Calculated properties

At the EAM (force field) level, copper (Cmcm, orthorhombic) shows a mean atomic volume of 12 A^3/atom. In the lab, Cu (Fm-3m) shows a volume of 11.83 Å³/atom (diffraction).
At the DFT (PBE) level, SrCa$_3$Hg$_2$Sn$_2$ (P$\bar{4}$m2, tetragonal) (-1.5% uniaxial strain along [001]) shows an applied uniaxial stress (σ > 0 for tension) of -1.002 GPa.
At the PBEsol+D3(BJ) level, Zn$_5$S$_3$Se$_2$ (R3m, rhombohedral) (at 2 GPa) shows a m$_e$* of 0.16 mₑ.
According to DFT-LDA, LaYAl$_2$O$_6$ (I$\bar{4}$2m, tetragonal) (remark: doubtful: it includes the strain energy of another functional's geometry) has a ΔH$_f$ of -3.7 eV/atom.